- Mg2STe in P3m1, +0.75% biaxial strain in the (0001) plane: DFT-PBEsol volume 27.7 Å3/atom
- Al2B in R-3m: DFT-PBEsol volume 12.7 Å3/atom
- ErBa<sub>2</sub>PO<sub>6</sub> in #225: LDA+U volume 12.3 Å3/atom
- NaBa2AgBr6 in R3: rev-vdW-DF2 (remark: doubtful: it relaxed to a cell whose proportions differ from the given one's by over 8%) volume 33.7 Å3/atom
- cotunnite-type PbBr<sub>2</sub>, at 6 GPa: DFT-PBEsol volume 25.6 Å3/atom [observed: PbBr2 (Pnma) at ambient pressure: volume = 30.32 Å³/atom (diffraction)]
- Al<sub>2</sub>ZnHf<sub>3</sub> in #123: PET-MAD-S 1.6 (machine-learned potential) volume 18.1 Å3/atom
- ZrCuAuZn in F-43m: DFT-r2SCAN volume 16.3 Å3/atom
- In<sub>2</sub>Mg<sub>2</sub>CaN<sub>4</sub> in #8: DFT-r2SCAN volume 14.4 Å3/atom
- Al<sub>5</sub>PAsSb<sub>3</sub> in #160: DFT-r2SCAN volume 26.2 Å3/atom
- Ga<sub>3</sub>In<sub>3</sub>As<sub>4</sub>Sb<sub>2</sub> in #156: DFT-PBEsol volume 27.4 Å3/atom
- TiNbWAl₉ in #42: rev-vdW-DF2 volume 15.5 Å3/atom
- alpha-V2O5 in Pmmn, +1.5% biaxial strain in the (100) plane: r2SCAN+rVV10 volume 12.6 Å3/atom [observed: unstrained V2O5 (Pmmn): volume = 12.65 Å³/atom (diffraction)]